Calculated properties

As measured, InPt3 (Pm-3m) has a = 3.99 Å (Cu3Au type) and a density of 18.33 g/cm³ (yixunite, given as specific gravity). DFT (r2SCAN) gives L12 InPt3 a lattice parameter a of 4.014 Å, a density of 17.97 g/cm^3 and a mean nearest-neighbour (NN) spacing of 2.838 Å.

RS-DDH predicts that ordered FrMnBr0.5Cl2.5 in Amm2 (+0.8% [100] uniaxial strain) (remark: not the ground state) has a calculated bandgap of 5.71 eV.

r²SCAN+rVV10 predicts that TlAuBr4 in C2/m (under biaxial strain of -2.25% in the (010) plane, other dimensions fixed) has an E(ε) − E(0) of 4.371 meV/atom and a direction-averaged in-plane stress σip (positive for tension) of -1.014 GPa.

hybrid DFT (HSE06) predicts that HfHgCuNaSSe3 in P1 has a me* of 0.52 m0.

When unstrained NbLaBa2O6 (C2/m) is measured, the volume is 16.10 Å³/atom (diffraction). DFT (PBEsol) predicts that NbLaBa2O6 in R-3 (biaxially strained by +1.6% in the (0001) plane) has a volume of 16.1 Å³/atom.

HSE06+D3 gives As2Se3 in P-3m1 (biaxially strained by +1.6% in the (0001) plane) (remark: without LO-TO splitting) a top zone-centre optical mode of 260 cm⁻¹.

DFT (r2SCAN) gives ordered In0.25Ga0.5Al0.25Sb in Amm2 (remark: without LO-TO splitting) a top zone-centre optical mode of 313 cm⁻¹.

HSE03 gives Mn2PtGe in P4/mmm (remark: without LO-TO splitting) a top zone-centre optical mode of 233 cm⁻¹.

DFT (PBEsol) gives ordered Mg2Si0.5Ge0.5O4 in F-43m a formation energy from the elements of -2.66 eV/atom.

DFT (PBEsol) predicts that CaNaP in P-62m (remark: doubtful) has a relative permittivity εr (electronic contribution, averaged over directions) of 8.242 and an orientationally averaged refractive index in the long-wavelength limit of 2.871.

hybrid DFT (HSE06) gives Cu2IrGa in P4/mmm an average DOS within approximately ±0.2 eV of the Fermi level of 0.179 states/eV per atom and an average Fermi velocity of 9.146 10⁵ m/s.

DFT (r2SCAN) predicts that MgSe in R3m (remark: without LO-TO splitting) has a top zone-centre optical mode of 314 cm⁻¹.